DFT results

hcp metallic lithium was studied in PBE (remark: doubtful), where its c-axis lattice parameter equals 5.024 Å. In experiments on Li (P63/mmc), a = 3.111, c = 5.093 Å (78 K, diffraction). Within PBEsol, Hg substituting for Al in MgInAlO4 in R3m (1 in 4) (remark: doubtful) is found to have a c-axis lattice parameter of 25.17 Å.